* anti-Ruddlesden-Popper Ba4Sb2O (space group I4/mmm), -3% uniaxial strain along [110]: r2SCAN a-axis lattice constant 5.217 Å, c-axis length 18.51 Å, ρ_calc 5.336 g/cm³, average nearest-neighbor distance 3.033 Å, shortest O–neighbor distance in the first coordination shell 2.608 Å, longest O bond length in the first coordination shell 2.608 Å [measured: unstrained Ba4Sb2O (I4/mmm): a = 5.116, c = 17.946 Å (diffraction)]
* tetragonal magnesium zinc oxide (MgZn3O4) (space group I-42m, No. 121), -1.5% biaxial strain parallel to (100): PBE c-axis length 9.087 Å, ρ_calc 4.854 g/cm³, average nearest-neighbor distance 1.986 Å, shortest O–neighbor distance in the first coordination shell 1.979 Å, longest O bond length in the first coordination shell 1.998 Å, strain perpendicular to the (100) plane 2.131 %
* cubic BaZrO3 (space group Pm-3m): GW (G0W0 from PBE) theoretical band gap 4.6 eV [measured: band gap 5.02 eV (powder, diffuse reflectance)]
* trigonal gallium aluminum nitride (Ga2AlN3) (space group P3m1, No. 156), [1-100]–[0001] shear strain: +6.75%: PET-OMat-S (machine-learned potential) ΔE vs. the undeformed cell 16.46 meV atom⁻¹, shear stress 6.911 GPa